{"formula": "SrB₄O₇", "sg": "#31", "xc": "r2SCAN", "cohesive energy [eV per atom]": 6.65}
{"formula": "RhSi", "sg": "#14", "xc": "PBE0", "energy of formation [eV per atom]": -1.07, "experiment": "RhSi (P213): formation enthalpy = -122.17 kJ/mol"}
{"formula": "In₂BP₃O₁₂", "sg": "#176", "xc": "RPBE", "theoretical least direct gap [eV]": 3.72}
{"formula": "alpha-Dy", "xc": "optB88-vdW", "bulk modulus [GPa]": 43, "experiment": "bulk modulus = 38.4 GPa (measurement temperature between 1 and 300 K)"}
{"formula": "Li3N", "sg": "P6/mmm", "case": "on the r2SCAN structure", "xc": "AFQMC", "cohesive energy [eV per atom]": 2.88}
{"formula": "rock-salt ThC", "sg": "Fm-3m", "xc": "r2SCAN, corrected for spin-orbit coupling", "energy of formation [eV per atom]": -0.44, "experiment": "formation enthalpy = -126.4 kJ/mol (cubic, 298 K)"}
{"formula": "EuB₆", "sg": "#221", "xc": "vdW-DF-cx", "theoretical band gap [eV]": 0.00}
{"formula": "LaB6", "sg": "Pm-3m", "xc": "rev-vdW-DF2", "energy of formation [eV per atom]": -0.57, "experiment": "formation enthalpy = -400.4 kJ/mol (298 K, solution calorimetry in Pt)"}
{"formula": "α-WB", "sg": "#141", "xc": "BLYP", "elastic constant C33 [GPa]": 488, "elastic constant C44 [GPa]": 182, "elastic constant C66 [GPa]": 203}
{"formula": "hexagonal close-packed Mg", "xc": "rev-vdW-DF2", "volume [Å³ per atom]": 22.8, "experiment": "volume = 23.79 Å³/atom (diffraction)"}
{"formula": "Na₂In₂SiS₆", "sg": "#9", "case": "using the r²SCAN-relaxed structure", "xc": "G0W0 from r2SCAN, plus r2SCAN's shift by spin-orbit coupling", "theoretical least direct gap [eV]": 4.17, "experiment": "band gap = 3.27 eV (monoclinic)"}
{"formula": "orthorhombic ZnSb", "sg": "Pbca", "case": "on the r2SCAN structure", "xc": "G0W0 from r2SCAN, plus r2SCAN's shift by spin-orbit coupling", "theoretical band gap [eV]": 0.55, "experiment": "band gap = 0.56 eV"}